Task: estimate the DFT-LDA result for HgPb2S3 [I4/mmm].
Answer: mean density of states in a window of roughly ±0.2 eV centred on E_F 0.142 states/eV per atom

Task: estimate the GGA-PBEsol result for Ru6Ta5W [Immm].
Answer: enthalpy of formation -0.31 eV per atom

Task: estimate the GGA-PBEsol result for AuIn4La12Pd [P-62m] ((0001) in-plane biaxial strain of -1.5%).
Answer: mean density of states in a window of roughly ±0.4 eV centred on E_F 1.201 states/eV per atom and half-trace of the in-plane stress tensor (compression negative) -0.821 GPa

Q: What does r²SCAN give for ordered In0.75Al0.25Sb [P2/m]?
A: The volume is 27.1 A^3/atom.

Q: What does PET-OMat-S (machine-learned potential) give for ordered Mg0.25Hg0.5Zn0.25Te [R3m]?
A: The isotropic shear modulus μ (Hill approximation) is 13.91 GPa, the VRH-averaged elastic modulus E is 36.86 GPa, the c11 is 57.15 GPa, the c12 is 25.56 GPa, the c13 is 21.71 GPa and the c33 is 63.02 GPa.

Task: estimate the rVV10 result for C4H12Br4FeP [F-43m] (at 1.5 GPa).
Answer: volume 13.4 A^3/atom

Q: What does MACE-MPA-0 (machine-learned potential) give for CoFe2Mn [P4/mmm] (+1.5% [001] uniaxial strain, lateral dimensions fixed)?
A: The elastic strain energy is 1.695 meV per atom and the uniaxial stress (tension positive) is 3.079 GPa.

Task: estimate the PET-OMat-S (machine-learned potential) result for IrPd2 [I4/mmm].
Answer: c44 98.80 GPa, Poisson's ratio (Voigt–Reuss–Hill average) 0.330, polycrystalline longitudinal elastic wave velocity v_l 4.496 km/s, speed of sound (shear waves, polycrystal) 2.265 km/s and Debye temperature Θ_D from the average sound velocity 306.8 K

Task: estimate the MACE-MPA-0 (machine-learned potential) result for HfMgOSc2 [P4/mmm].
Answer: frequency of the lowest Γ-point optical mode (negative values denote imaginary frequencies) 137.7 cm⁻¹

Q: What does GGA-PBEsol give for Ba2O6PrRu [P4/mmm] (+4.5% [100] uniaxial strain, lateral dimensions fixed) (remark: doubtful)?
A: The net magnetization is 0.28 Bohr magnetons per atom.

Q: What does HSE06+D3 give for CH3Cl [Cmc2_1]?
A: The unit-cell parameter a is 6.378 Å, the cell length b is 5.076 Å, the cell length c is 7.593 Å, the ρ_calc is 1.364 g/cm³, the mean nearest-neighbor separation is 1.224 Å and the shortest C nearest-neighbour distance is 1.086 Å.

Q: What does SOGGA give for OSe2SiSr [P2_12_12_1]?
A: The enthalpy of formation is -1.80 eV per atom.

Task: estimate the HSE result for Pt2SbY [P6_3/mmc].
Answer: mean density of states in a window of roughly ±0.2 eV centred on E_F 0.558 states/eV per atom

Task: estimate the GLLB-SC result for silver cyanide [R3m] ((11-20) in-plane biaxial strain of +1%) (remark: doubtful).
Answer: effective mass of electrons 0.82 m_0

Task: estimate the GGA-PBEsol result for Cs3H3MoO3 [R3].
Answer: enthalpy of formation -1.22 eV per atom

Measurements on unstrained SrFeO3 (Pm-3m) find a saturation moment per atom of 0.7 μB (in a saturating field, 4 K, pulsed-field magnetization along [111]).
Task: estimate the GGA-PBEsol result for cubic perovskite SrFeO3 [Pm-3m] (-1% biaxial strain in the (111) plane).
Answer: net magnetization 0.69 Bohr magnetons per atom

Q: What does rev-vdW-DF2 give for AuCl3 [P21/c] (at 8 GPa)?
A: The volume is 20.0 A^3/atom.

Q: What does GGA-PBEsol give for Co6PtGe4 [P3m1]?
A: The volume is 12.7 A^3/atom.

Q: What does LDA (VWN) give for GeTaY [P4/nmm] (remark: doubtful: the average over energy may be far from the value at the Fermi level itself, and can even change the other way)?
A: The mean density of states in a window of roughly ±0.2 eV centred on E_F is 1.003 states/eV per atom.

In experiments on unstrained Ba3NiNb2O9 (P-3m1), the saturation moment per atom is 0.1467 μB (polycrystal, in a saturating field, 1.4 K, high-field DC magnetization).
Task: estimate the LDA+U result for triple perovskite barium nickel niobate (uniaxial strain ∥ [11-20]: -2.25%).
Answer: net magnetization 0.13 Bohr magnetons per atom

Task: estimate the HISS result for Ru6Cu2IrCo6 [Cm] (+1.6% uniaxial strain along [001]) (remark: not the ground state).
Answer: net magnetization 1.47 Bohr magnetons per atom

Task: estimate the GGA-PBEsol result for AlGa2 [I4/mmm] (cell parameters taken from InGa2) (remark: doubtful).
Answer: mean Fermi speed 11.28 10⁵ m/s

Q: What does PET-OMat-S (machine-learned potential) give for Cd4SSeTe2 [C2/m]?
A: The bulk modulus B is 52 GPa.

Q: What does MS-PBEl give for Co4Ge4Zr3 [Immm]?
A: The calculated energy band gap is 0.00 eV.

Task: estimate the GGA-PBEsol result for BCMg4 [P-3m1] (100% unlike-species pairs, P-3m1 ordering).
Answer: volume 14.7 A^3/atom

Q: What does GGA-PBEsol give for Ba3P2O2Se6 [P-3m1]?
A: The calculated energy band gap is 0.78 eV.

Task: estimate the HSE result for RbSeO2F [P21/m] (+1.6% biaxial strain in the (001) plane).
Answer: d_max from F to its first coordination shell 1.862 Å and ε_⊥ (normal to the (001) plane) -0.835 %

Q: What does SCAN give for HfMoS2Te2 [P3m1]?
A: The calculated energy band gap is 0.00 eV.

When ZnS (P63mc) is measured, the volume is 19.81 Å³/atom (4-layer polytype, diffraction).
Task: estimate the PET-OMat-S+D3(BJ) (machine-learned potential) result for 4H-zinc(II) sulfide.
Answer: volume 19.5 A^3/atom

Q: What does HSE06+D3 give for carbon disulphide [Pa-3]?
A: The bulk modulus B is 3 GPa.

Task: estimate the r²SCAN result for lead orthogermanate [Pnma] (remark: doubtful).
Answer: effective mass of electrons 0.52 m_0

Q: What does r²SCAN give for Fe5Ni6Al [Immm]?
A: The mean density of states in a window of roughly ±0.4 eV centred on E_F is 0.583 states/eV per atom, the spin polarization near E_F is -50.49 % and the highest spin magnetic moment among all atomic sites is 3.032 Bohr magnetons.